Calculated properties

formula & space group & system & experiment & theory & remark & V/N [Å³ per atom] \\
\hline
WRuIrCo & Pmmm & - & - & PBEsol & - & 13 \\
Mg4PbSiO8 & F-43m & (111) biaxial strain, ε = +1% & - & MACE-MPA-0 (machine-learned potential) & - & 11 \\
CdZnW2O8 & P2 & (010) biaxial strain, ε = +1.5% & - & PET-OMat-S (machine-learned potential) & - & 13 \\
PdCd3 & Pm-3m & - & - & PBE & - & 19 \\
BaCaTi2O6 & Pmm2 & - & - & rigid-ion Morse (force field) & doubtful & 12 \\
V2Se5 & I4/mmm & at a pressure of 2 GPa & - & r2SCAN & - & 33 \\
MgPbS2 & Pmmn & - & - & PET-MAD-S 1.6 (machine-learned potential) & - & 22 \\
GaAlP2 & P3m1 & at a pressure of 1 GPa & - & SevenNet-l3i5+D3(BJ) (machine-learned potential) & - & 20 \\
Hf4ZrO10 & C2/m & - & - & WC & - & 11 \\
GaB3N2P2 & Pmm2 & - & - & LDA & - & 13 \\
Mo2Se3Te & P3m1 & (0001) biaxial strain, ε = -0.8% & - & rev-vdW-DF2 & - & 21 \\
Zr2VIr3Si3 & Amm2 & - & - & PBE & - & 15 \\
YSc2N3 & C2/m & (001) biaxial strain, ε = +1% & - & r2SCAN & - & 13 \\
Pb2Sn2SeSTe2 & Pm & +1% biaxial strain in the (001) plane & - & PBE & - & 31 \\
Ag6InSi & P4/mmm & - & - & LDA & - & 17 \\
P-AuBr & - & uniaxial [100] strain of -1.5% & unstrained AuBr (P42/ncm): volume 28.02 Å³/atom (diffraction) & PBE+D3(BJ) & - & 27 \\
GaAlSb2 & P-4m2 & uniaxial [110] strain of +2% & - & PET-OMat-S (machine-learned potential) & - & 30 \\
La2ZnTiO6 & Fm-3m & - & La2ZnTiO6 (P21/c): volume 12.33 Å³/atom (diffraction) & PBEsol & - & 12 \\
wurtzite BeTe & - & uniaxial [11-20] strain of -0.75% & - & PBEsol & - & 22 \\
simple cubic Sn & - & - & Sn (I41/amd): volume 27.06 Å³/atom (298 K, diffraction) & r2SCAN+D3(BJ) & - & 28 \\
3R-MoSSe & - & - & - & GFN1-xTB (tight binding) & doubtful: it relaxed to a cell whose proportions differ from the given one's by over 8% & 19 \\
NdPrCo10 & Pmmm & - & - & PBE & - & 14 \\
MgZnO2 & P3m1 & (0001) biaxial strain, ε = +1% & - & PET-MAD-S 1.6 (machine-learned potential) & - & 12 \\
HfZrSO & P3m1 & - & - & SevenNet-0 (machine-learned potential) & - & 15 \\